Simulation summary

1. Ga2Al3As5 (space group Cm), (010) surface, 4.0 Å film: GGA-PBEsol theoretical smallest direct gap 1.868 eV
2. Tl2BeSiTe4, (100) thin film, ca. 8 Å thick, in the ordered crystal's own setting, outermost Te sites occupied by S: HISS theoretical smallest direct gap 1.550 eV
3. Bi2Se2Te (space group #160), 2D sheet, 2-layer: rVV10 theoretical smallest direct gap 0.460 eV [experiment: bulk Bi2Se2Te (alloy, R-3m): band gap = 0.25 eV (ARPES at 10-80 K)]
4. ordered Ba0.5Ca0.5As (11-20) (space group #187), 11.8 Å slab: HSE06 hybrid DFT theoretical smallest direct gap 0.437 eV
5. IrKCs2F6 (110) (space group #225), 9.6 Å slab: BLYP theoretical smallest direct gap 1.695 eV
6. InGaAs2 (space group I-42d), (110) surface, 8.3 Å film: GGA-PBEsol theoretical smallest direct gap 1.030 eV [experiment: bulk Ga0.5In0.5As (alloy, F-43m): band gap = 0.81 eV]
7. Cu2YLaO4 (11-20) (space group #164), 5.5 Å slab: HSE06 hybrid DFT theoretical smallest direct gap 3.091 eV
8. MgBaAsF (100) (space group #129), 6.5 Å slab: r2SCAN meta-GGA theoretical smallest direct gap 1.387 eV
9. Ag4SiO4 (space group P42/n), (001) surface, 9.3 Å film: GGA-PBEsol theoretical smallest direct gap 0.441 eV
10. beta-PbO2 (space group P42/mnm), (110) surface, 7.1 Å film: mTASK theoretical smallest direct gap 1.000 eV
11. CBiO3 (space group #166), 2D sheet, 2-layer: HSE06+D3 theoretical smallest direct gap 3.096 eV
12. MoSnPtS6 (space group #149): rVV10 theoretical smallest direct gap 0.324 eV
13. Ge3O4, (010) film, about 12 Å thick: vdW-DF-C09 theoretical smallest direct gap 1.856 eV
14. ordered Hg0.25Zn0.75S0.75Se0.25 (space group #160): HISS theoretical smallest direct gap 2.195 eV
15. Ge3Si (space group Pmc21), (010) surface, 13.7 Å film, hydrogen-capped: HSE12 theoretical smallest direct gap 1.552 eV
16. ScSe2 (space group #2), 2D sheet, 3-layer: rVV10 theoretical smallest direct gap 1.484 eV
17. CaAsP2 (space group #2): HSE06 hybrid DFT theoretical smallest direct gap 0.404 eV
18. YSI (space group #59): mTASK theoretical smallest direct gap 4.350 eV
19. Ba2Ca2SbBiS (space group I4mm): HSE06 hybrid DFT theoretical smallest direct gap 1.063 eV
20. Ga2InSb3 (110) (space group #36), 4.3 Å slab: HSE06 hybrid DFT theoretical smallest direct gap 2.138 eV
21. α-cristobalite GeO2 (space group P41212): HSE06 hybrid DFT theoretical smallest direct gap 5.497 eV [experiment: GeO2 (rutile, P42/mnm): band gap = 4.68 eV]
22. SiC (space group #160), 2D sheet, 2-layer: HISS theoretical smallest direct gap 3.407 eV, hole mass (harmonic mean over directions) 1.396 m_e [experiment: bulk SiC (3C, F-43m): smallest direct gap = 6.0 eV (298 K)]
23. CsSrBiBr6 (space group P312): optB88-vdW theoretical smallest direct gap 3.671 eV
24. SnMgPAs (space group #9): GW (G0W0 from PBEsol) theoretical smallest direct gap 1.559 eV